Simulation summary

PBE run on Bi3ZnN (bismuth zinc nitride) (Pm-3m) finished: formation enthalpy = 0.61 eV atom⁻¹
LDA run on alpha-cristobalite SiO2 (P43212), +4.5% shear strain between [001] and [100] finished: static dielectric constant ε0 = 4.2; vs measured: unstrained SiO2 (cristobalite, P41212): static permittivity 3.81 (ceramic, microwave frequency)
optB88-vdW run on InGaSe2 (indium gallium selenide) (P63mc) finished: theoretical energy band gap = 0.15 eV
PBEsol run on CaCuNiP2 (I-4m2) finished: formation enthalpy = -0.79 eV atom⁻¹
LDA run on Al4Se3S (P3m1) (remark: without LO-TO splitting) finished: highest phonon wavenumber at q = 0 (without LO–TO splitting) = 478 cm⁻¹
HSE06 run on Li2P3 (lithium phosphide) (C2/m) finished: theoretical lowest direct band-gap energy E_dir = 1.499 eV
PBEsol run on Tl2Cs2BrCl5 (I4mm), uniaxially strained by -1.2% along [100] (remark: doubtful) finished: harmonic average of the effective mass of holes over crystal directions = 0.545 mₑ
PBE run on praseodymium oxychloride (PrOCl) (P4/nmm) finished: max. atomic spin moment ms = 1.962 μ_B
rVV10 run on hcp Ag (P63/mmc), -0.75% biaxial strain in the (11-20) plane finished: theoretical energy band gap = 0.00 eV; vs measured: unstrained Ag (Fm-3m): band gap 0 eV (a metal, no gap)
PET-OMat-S (machine-learned potential) run on Ag-Ni-Pd-Sn compound AgNiPdSn (Amm2) (remark: without LO-TO splitting) finished: highest phonon wavenumber at q = 0 (without LO–TO splitting) = 205 cm⁻¹
PBE+SOC run on rock salt sodium chloride (Fm-3m) finished: theoretical energy band gap = 5.01 eV; vs measured: band gap 8.97 eV
GFN1-xTB (tight binding) run on moissanite-6H (silicon carbide), +1% (0001) biaxial strain finished: harmonic average of the effective mass of holes over crystal directions = 0.886 mₑ, strain energy per atom = 3.404 meV atom⁻¹, avg. in-plane stress (+ = tension) = 4.753 GPa; vs measured: SiC (6H, P63mc): hole mass 1 m_e (p-type, Hall measurements)
PBEsol run on Mo2SSe3, 2D slab, +3.2% uniaxial strain along the shortest lattice vector (remark: doubtful) finished: electron affinity = 3.90 eV
PBE run on KScZr2O6 (potassium scandium zirconium oxide) (Pmm2) finished: theoretical lowest direct band-gap energy E_dir = 3.417 eV
PET-OMat-S+D3(BJ) (machine-learned potential) run on MoSeTe (P-6m2), -4.5% (0001) biaxial strain (remark: without LO-TO splitting) finished: highest phonon wavenumber at q = 0 (without LO–TO splitting) = 350 cm⁻¹
PBE run on W-Mo-Pt-Al compound WMoPt3Al7 (P312) finished: formation enthalpy = -0.40 eV atom⁻¹
PBEsol run on Nb-Ga compound NbGa3 (I4/mmm), at 5 GPa finished: mean atomic volume = 14.9 Å3/atom; vs measured: NbGa3 (I4/mmm) at ambient pressure: volume 15.65 Å³/atom (293 K, diffraction)
PBEsol+SOC run on SnGe (P63/mmc), at 4.5 GPa finished: DOS(EF) = 0.482 states/eV per atom
PBE run on Zn3SSeTe (P3m1), -1.5% (11-20) biaxial strain finished: CBM effective mass = 0.11 mₑ
PBE run on CsTlAs2F12 (P-1) finished: mean atomic volume = 17.8 Å3/atom
MACE-MPA-0 (machine-learned potential) run on sudburyite (palladium antimonide), +4.5% (10-10) biaxial strain (remark: without LO-TO splitting) finished: highest phonon wavenumber at q = 0 (without LO–TO splitting) = 144 cm⁻¹
PBEsol run on sodium niobate (NaNbO3) (Amm2), uniaxially strained by -3% along [010] finished: d_max from Nb to its first coordination shell = 2.088 Å, strain averaged over the two transverse directions = 0.903 %
PET-MAD-S 1.6 (machine-learned potential) run on AgInTe2 (R3m), +1.6% biaxial strain in the (11-20) plane, other dimensions held finished: strain energy per atom = 4.239 meV atom⁻¹, avg. in-plane stress (+ = tension) = 1.170 GPa
SevenNet-l3i5 (machine-learned potential) run on CsCuCl3 (P63/mmc), at 1 GPa finished: mean atomic volume = 26.4 Å3/atom; vs measured: CsCuCl3 (P6122) at ambient pressure: volume 26.94 Å³/atom (diffraction)